Q: What does r²SCAN give for NaAg2ScCl6 (R-3) (under uniaxial strain of -2% in the [1-100] direction) (remark: without LO-TO splitting)?
A: The ω_max(Γ) is 286 1/cm.

Q: What does PBEsol give for AgCuSb2 (Amm2)?
A: The intrinsic resistivity at 300 K is 14 micro-ohm cm.

Q: What does PBEsol+DMFT give for NbRhSi (F-43m)?
A: The maximum long-time d-shell magnetic moment in the paramagnetic phase is 0.050 μ_B and the maximum short-time (τ = 0) d-shell moment is 1.708 μ_B.

When InTe (I4/mcm) is measured, the band gap is 0.22 eV (polycrystal, optical absorption).
Task: estimate the LDA (VWN) result for InTe (R3m).
Answer: calculated band-gap energy 0.2 eV

Task: estimate the r²SCAN result for tetragonal HfO2 (under biaxial strain of -1.2% in the (100) plane).
Answer: E_strained − E_unstrained 3.129 meV per atom and mean in-plane stress (negative in compression) -3.869 GPa

Q: What does HSE06 give for Ba2PdSe (R-3m)?
A: The calculated band-gap energy is 1.2 eV.

Task: estimate the HSE06 result for SrLaO4 (Cm) (+2.25% biaxial strain in the (100) plane).
Answer: lowest optical phonon frequency at Γ (imaginary shown as negative) -221.1 1/cm

Task: estimate the PBEsol result for Ba2Ca2SbTe2Cl (I4/mmm).
Answer: formation energy from the elements -1.6 eV per atom

Task: estimate the PBEsol+SOC result for MgLu3Y2 (P4/mmm).
Answer: electronic DOS in a window of about ±0.2 eV centered on the Fermi energy 1.308 states/eV per atom

Task: estimate the HSE12 result for CaCu2As2 (P-3m1).
Answer: calculated band-gap energy 0.0 eV

Task: estimate the PBEsol+DMFT result for Ti3Ag (P63/mmc).
Answer: maximum long-time d-shell magnetic moment in the paramagnetic phase 0.384 μ_B, maximum short-time (τ = 0) d-shell moment 1.720 μ_B and quasiparticle mass enhancement 1.364

Task: estimate the r²SCAN result for Ga5P3Sb2 (Imm2).
Answer: V/N 23 Å^3/atom

Task: estimate the HSE06 result for Mn2RuAl3 (P4/mmm) (remark: doubtful).
Answer: formation energy from the elements -0.4 eV per atom

Task: estimate the r²SCAN result for FrNa3I4 (Cmmm).
Answer: mass density 4.032 g/cm^3, average nearest-neighbor distance ⟨d_NN⟩ 3.327 Å, a-axis lattice constant 9.952 Å, lattice parameter b 13.84 Å, c-axis length 4.783 Å and average Na-site bond length (6 nearest neighbors) 3.376 Å

Task: estimate the PBEsol result for MgCd3O4 (P-43m).
Answer: calculated smallest direct gap 0.414 eV

Task: estimate the LDA result for NaBC (P63/mmc).
Answer: lowest optical phonon frequency at Γ (imaginary shown as negative) 162.2 1/cm

Q: What does r²SCAN give for AuNiSb (F-43m)?
A: The formation energy from the elements is -0.1 eV per atom.

Q: What does MGGAC give for K2Mg2PSb (P4mm) (remark: doubtful)?
A: The reciprocal of the direction-averaged inverse hole effective mass is 0.674 m₀.

Q: What does PBEsol give for Rb3InP2 (Ibam) (constrained to the K3InP2 lattice) (remark: without LO-TO splitting)?
A: The ω_max(Γ) is 283 1/cm.

In experiments on InNbO4 (P2/c), the volume is 11.96 Å³/atom (diffraction).
Task: estimate the r²SCAN result for InNbO4 (C2/m).
Answer: V/N 14 Å^3/atom

Task: estimate the r²SCAN result for CsRhSe2 (R-3m) (remark: without LO-TO splitting).
Answer: ω_max(Γ) 228 1/cm

Task: estimate the r²SCAN result for Hg7Se4Te3 (R3m).
Answer: formation energy from the elements -0.1 eV per atom

Task: estimate the HISS result for TaAlAg4 (F-43m).
Answer: calculated band-gap energy 0.0 eV

Task: estimate the LDA result for Zr8Ni3Ge (P422) (constrained to the Zr8Si3Ge lattice).
Answer: electronic DOS in a window of about ±0.4 eV centered on the Fermi energy 1.334 states/eV per atom